| formula | symmetry | case | functional | remark | result | measured |
|---|---|---|---|---|---|---|
| VRhPtZn | I-4m2 | - | DFT (r2SCAN) | - | atomic volume 14 Å^3/atom | - |
| tetragonal AlNaPo2 | I4/mcm | - | PET-MAD-S 1.6 (machine-learned potential) | - | atomic volume 32 Å^3/atom | - |
| MnO | Cmc21 | - | r2SCANh | doubtful: it relaxed to a cell whose proportions differ from the given one's by over 8% | computed band gap Eg 1.6 eV | MnO (Fm-3m): band gap 4.13 eV (powder, UV-vis spectroscopy) |
| monoclinic InCl2I | C2/m | - | MACE-MPA-0+D3(BJ) (machine-learned potential) | - | atomic volume 37 Å^3/atom | - |
| tetragonal OsBeSi | I4mm | - | LAK | - | computed band gap Eg 0.8 eV | - |
| L10 FeNi | - | -3% uniaxial strain along [100] | DFT (r2SCAN) | - | atomic volume 11 Å^3/atom | unstrained FeNi (P4/mmm): volume 11.49 Å³/atom (diffraction) |
| monoclinic MoWTeSe3 | Pm | - | rVV10 | - | direction-averaged hole mass mh (harmonic mean) 1.063 m₀; GH 29.04 GPa; Hill-averaged Young's modulus 72.17 GPa; frequency of the highest optical mode at Γ in the computed cell 315.7 cm⁻¹; enthalpy of mixing ΔH_mix from the P-6m2 end members WMoSe4 and WMoTe4 12.59 meV per atom; Poisson's ratio νH in the Hill approximation 0.243 | - |
| tetragonal Ru2SrGeAs | I4mm | - | vdW-DF-cx | - | mean density of states in a window of roughly ±0.4 eV centred on EF 0.520 states/eV per atom | - |